At the TASK level, 2H-MoSe₂ in P6₃/mmc shows a theoretical band gap E_g of 1.2 eV. As measured, it has a band gap of 1.08 eV (2H, 300 K, photocurrent spectroscopy). According to Boltzmann equation in r2SCAN+U, orthorhombic CsCuO in Cmcm (temperature: 300) has a r2SCAN+U direction-averaged lattice thermal conductivity κ_L at 300 K of 1.40 W/mK, a κ_lat along the lowest-conductivity axis (T = 300 K, BTE, r²SCAN+U) of 0.80 W/mK, a κ_L,max/κ_L,min at 300 K from the r²SCAN+U phonon BTE of 2.86, a mean fractional linewidth ⟨Γ/ω⟩ at T = 300 K from the r2SCAN+U phonon Boltzmann equation of 5.60 % and a relative contribution of phonon coherences to the lattice thermal conductivity at 300 K (BTE, r2SCAN+U) of 8.00 %. According to r2SCAN+rVV10, a (021) slab of orthorhombic BaIn₂Te₄ in Cccm (remark: may be polar) has a surface energy per unit area of 0.5 J/m^2. At the r2SCAN level, a (100) slab of cubic NaSr₆Mg₂₃ in Fm-3m (alternative termination) shows a surface energy per unit area of 0.7 J/m^2.